| Formula | Symmetry | Case | Functional | Remark | Result | expt. |
|---|---|---|---|---|---|---|
| HfSe2 | Fm-3m | - | GGA-PBE | - | average volume per atom 23.8 A^3/atom | - |
| MgZn2-type ZrRu2 | - | - | GGA-PBEsol | - | average volume per atom 16.0 A^3/atom | volume 16.23 Å³/atom (diffraction) |
| InAs | P63/mmc | - | GGA-PBEsol | - | ΔE_f -0.02 eV atom⁻¹ | InAs (ZnS type, F-43m): formation enthalpy -57.7 kJ/mol, or -0.299 eV/atom (298 K) |
| NiBrI | R3m | +1% biaxial strain in the (0001) plane | LDA | - | net magnetic moment μ 0.00 μB per atom | - |
| Ni2Ti2N3F3 | R3, No. 146 | - | GGA-PBE | - | a 5.173 Å; unit cell dimension c 14.87 Å; mass density 4.514 g/cc; average nearest-neighbour interatomic distance 1.969 Å; shortest Ti–neighbor distance in the first coordination shell 1.920 Å; d_max from Ti to its first coordination shell 2.090 Å | - |
| stannic oxide | C2, No. 5 | biaxial ε_∥ = -2%, (001) plane | GGA-PBEsol | - | total energy per atom referenced to zero strain 2.239 meV per atom; average in-plane normal stress (+ tensile, − compressive) -0.524 GPa | - |
| La3Ti2N3O4 | I-4m2, No. 119 | at 8 GPa | PET-OMAD-S (machine-learned potential) | - | average volume per atom 12.6 A^3/atom | - |
| ordered In0.5Ga0.5 | Aem2, No. 39 | +1.2% axial strain in the [001] direction | GGA-PBE | - | average volume per atom 25.5 A^3/atom | - |
| GaGe | P63mc, No. 186 | cell parameters taken from SnGe | rVV10 | doubtful | ⟨v_F⟩ 4.334 10⁵ m/s | - |
| CuCr2O3 | C2/m, No. 12 | - | PBE+U | - | net magnetic moment μ 0.17 μB per atom | - |
| GeHf2O6 | C222, No. 21 | biaxial ε_∥ = +1%, (100) plane | r²SCAN | - | m_e* 0.64 m0 | - |
| C40 VSi2 | P6422 | - | GGA-PBEsol | - | ΔE_f -0.58 eV atom⁻¹ | formation enthalpy -112.4 kJ/mol (powder, high-temperature calorimetry) |